Computed values

DFT (LDA) predicts that monoclinic SiGe5N8 (space group Pm, #6) (+1.5% equibiaxial strain in (001)) has a hole effective mass (harmonic mean over directions) of 1.240 m0.
HSE06@PBE gives rhombohedral Na2TaNbO6 (space group R3, #146) (-3% equibiaxial strain in (0001)) a theoretical band gap of 4.82 eV.
PET-OMAD-S+D3(BJ) (machine-learned potential) gives trigonal ZrPCl (space group P3m1, #156) (-1.2% equibiaxial strain in (0001)) (remark: without LO-TO splitting) a maximum zone-center phonon frequency (no LO-TO splitting) of 357 cm-1.
PBE+U predicts that orthorhombic Sr4TiCr2O10 (space group Imm2, #44) has a heat of formation of -2.95 eV atom⁻¹.
RPBE predicts that monoclinic Pb3Ge5 (space group Cm, #8) (cell parameters taken from Sn3Ge5) has a theoretical band gap of 0.00 eV.
DFT (LDA) predicts that orthorhombic PdRu3Si4 (space group Amm2, #38) (remark: doubtful: it includes the strain energy of another functional's geometry) has a heat of formation of -0.50 eV atom⁻¹.
PW91 gives hexagonal Ta5As6 (space group P6_3/mcm, #193) a near-Fermi-level density of states (DOS, window half-width ≈ 0.4 eV) of 0.495 states/eV per atom.
DFT (PBE) predicts that RbKCu2 (space group Fm-3m) (at 2 GPa) has a volume per atom of 29.2 Å³ per atom.
DFT (PBEsol) gives orthorhombic RbKNb2O6 (space group Amm2, #38) a theoretical direct gap Eg,dir of 1.825 eV.
PET-OMat-S (machine-learned potential) predicts that hexagonal HgZnS2 (space group P6_3mc, #186) (ordered P3m1 structure with 50% unlike-atom pairs) has a volume per atom of 23.4 Å³ per atom.
WC gives hexagonal Ru2Co3Cu5 (space group P-6m2, #187) a theoretical band gap of 0.00 eV.
PET-OMat-S (machine-learned potential) predicts that InGa4P5 (space group R3m) has a lowest optical-branch frequency at the BZ center (negative for an imaginary mode) of 47.03 cm-1.
DFT (PBEsol) gives cubic Sb (space group Pm-3m, #221) a near-Fermi-level density of states (DOS, window half-width ≈ 0.2 eV) of 0.499 states/eV per atom and a Fermi velocity averaged over the Fermi surface of 15.81 10⁵ m/s.
Experiment gives Mn3SnN (Pm-3m) an ordered moment of 2.5 μB (powder, for Mn, 250 K, neutron diffraction). PBE+U predicts that tetragonal Mn3SnN (space group P-4m2, #115) has a near-Fermi-level density of states (DOS, window half-width ≈ 0.4 eV) of 0.424 states/eV per atom and a highest spin moment of any atom of 3.859 μ_B.
DFT (LDA) gives trigonal VSnS4 (space group P-3m1, #164) a magnetic moment per atom of 0.17 μ_B/atom.
DFT (PBEsol) predicts that CdMg4S5 (space group R3m) has a theoretical band gap of 2.24 eV.
optB88-vdW gives trigonal GeBi2Sb2Te7 (space group P3m1, #156) (-1.6% equibiaxial strain in (0001)) a hole effective mass (harmonic mean over directions) of 0.111 m0, a strain energy per atom of 3.593 meV atom⁻¹ and an average in-plane stress (tensile positive) of -1.065 GPa.
SevenNet-0 (machine-learned potential) predicts that orthorhombic Ti4WCN4 (space group Imm2, #44) (remark: without LO-TO splitting) has a maximum zone-center phonon frequency (no LO-TO splitting) of 540 cm-1.
PET-MAD-S 1.6 (machine-learned potential) gives rhombohedral InGaP2 (space group R-3m, #166) a heat of formation of -0.05 eV atom⁻¹.
DFT (LDA) gives trigonal GeBi4Te7 (space group P-3m1, #164) (+1.5% equibiaxial strain in (0001)) a strain energy per atom of 3.153 meV atom⁻¹ and an average in-plane stress (tensile positive) of 1.045 GPa.
LAK gives Hf3Zr2C4N (space group Cm) (-2% biaxial strain in the (100) plane) a near-Fermi-level density of states (DOS, window half-width ≈ 0.2 eV) of 0.137 states/eV per atom.
DFT (r2SCAN) gives rhombohedral Sc2MgO4 (space group R3m, #160) a hole effective mass (harmonic mean over directions) of 1.044 m0.
revPBE gives tetragonal Al2AsSb (space group P-4m2, #115) a volume per atom of 27.2 Å³ per atom.
DFT (PBEsol) gives Ag2CuSn (space group P21/m) (+1% uniaxial strain along [001], other dimensions held) an average nearest-neighbour interatomic distance of 2.745 Å, a minimum first-shell coordination distance d_min of Cu of 2.702 Å and a longest center-to-vertex distance in the Cu coordination polyhedron of 3.055 Å.